First-principles data

[SevenNet-l3i5 (machine-learned potential)] monoclinic ordered CoGe0.5Si0.5 (space group P2_1, monoclinic), neutral Co antisite on the Si site (next to 7 Co, 3 Ge and 3 Si), 32-atom cell, from the pure elements: defect formation energy = 1.3 eV
[PW91] monoclinic WMoSeTe3 (space group C2/m, monoclinic), two-dimensional structure, 2 layers: me* = 1.18 m_0
[PBE] rhombohedral NiCoSi4 (space group R-3m, rhombohedral): lattice parameter a = 3.802 Å, c = 18.67 Å
[PBE+D3] β-AgMgSb: density of states within about 0.2 eV of the Fermi energy = 0.313 states/eV per atom
[PBE] monoclinic HfWO4 (001) surface (space group P2_1/c, monoclinic), 5.1 Å film (remark: doubtful: it includes the strain energy of another functional's geometry): surface energy σ = 0.9 J m-2
[SCAN] trigonal SrGaAl2As (space group P3m1, trigonal): density of states within about 0.4 eV of the Fermi energy = 0.218 states/eV per atom
[PBEsol] wurtzite GaSb (space group P63mc), (11-20) surface, 10.8 Å film: calculated minimum direct band gap = 0.994 eV; vs experiment: GaSb (P63mc): band gap 0.84 eV (nanostructure, monochromated valence EELS onset)
[optB88-vdW] WC-type NbN (11-20) surface (space group P-6m2, hexagonal), 10.2 Å film: calculated bandgap = 0.0 eV; vs experiment: bulk NbN (phase not stated): band gap 0 eV (a metal, no gap)
[PBE] zinc-blende Si0.5Ge0.5 (110) surface, 15.9 Å film, hydrogen-capped: surface energy referenced to the bulk and molecular H2 = 0.239 J m-2
[HSE06@PBE] SiSn (space group R-3m), (0001) surface, 20.6 Å film, hydrogen-capped: calculated minimum direct band gap = 1.133 eV
[PBE] tetragonal Cs4CaPbSn2Br12 (space group I4/mmm, tetragonal): harmonic mean of the directional hole effective masses = 0.176 m_0
[HSE06@PBE] cubic CsI (110) surface, 13.2 Å film: calculated bandgap = 4.2 eV; vs experiment: bulk CsI (Pm-3m): band gap 6.2 eV
[MACE-MPA-0 (machine-learned potential)] rhombohedral CdSiN2 (space group R3m, rhombohedral): ΔEf = -0.2 eV/atom
[PBEsol] 4H-Ge, neutral lattice vacancy (site 2 of 2), 72-atom cell: average outward relaxation of the first-neighbor shell around the defect = -0.429 Å, displacement d_max of the most displaced host atom = 0.490 Å
[HSE06@PBE] SnGeSTe (space group R3m), (11-20) surface, 8.3 Å film: ionization energy = 4.8 eV
[PBE] full-Heusler MnCo2Si (110) surface, 7.8 Å film: density of states within about 0.2 eV of the Fermi energy = 0.667 states/eV per atom, spin polarisation in the vicinity of the Fermi level = 19.37 %, maximum atom-resolved spin moment = 3.276 Bohr magnetons